Computed values

Task: estimate the DFT-PBEsol result for hexagonal YGa2 in P6/mmm.
Answer: cell volume per atom 20 Å³/atom
Measurements on it find a volume of 21.10 Å³/atom (diffraction).

Task: estimate the DFT-PBEsol result for delta′-LiAl3 in Pm-3m.
Answer: cell volume per atom 16 Å³/atom

Q: What does DFT-r2SCAN give for tetragonal HfZrCO in P4/mmm?
A: The cell volume per atom is 12 Å³/atom.

Q: What does PET-OMAD-S (machine-learned potential) give for rocksalt tin antimonide in Fm-3m?
A: The cell volume per atom is 28 Å³/atom.
When it is measured, the volume is 28.79 Å³/atom (diffraction).

Task: estimate the MEAM (force field) result for diamond (carbon).
Answer: cell volume per atom 6 Å³/atom
In the lab, it shows a volume of 5.67 Å³/atom (293 K, diffraction).

Task: estimate the PET-OMAD-S+D3(BJ) (machine-learned potential) result for trigonal CaMg2Sb2 in P-3m1 (+0.5% biaxial strain in the (0001) plane).
Answer: cell volume per atom 26 Å³/atom
In the lab, unstrained CaMg2Sb2 (P-3m1) shows a volume of 28.51 Å³/atom (diffraction).

Task: estimate the DFT-r2SCAN result for trigonal LaMg2Ge2 in P-3m1.
Answer: cell volume per atom 25 Å³/atom

Task: estimate the EAM (force field) result for cubic TaMo3 in Pm-3m.
Answer: cell volume per atom 17 Å³/atom

Q: What does rVV10 give for orthorhombic BN (boron nitride) in Fmm2?
A: The cell volume per atom is 9 Å³/atom.
Measurements on BN (F-43m) find a volume of 5.91 Å³/atom (diffraction).

Task: estimate the DFT-PBE result for Mg2Ni3P in R-3m.
Answer: cell volume per atom 13 Å³/atom

Task: estimate the r²SCAN+rVV10 result for SrRh2P2 in I4/mmm.
Answer: cell volume per atom 18 Å³/atom

Task: estimate the GFN1-xTB (tight binding) result for Al3GaP4 in P-43m.
Answer: cell volume per atom 22 Å³/atom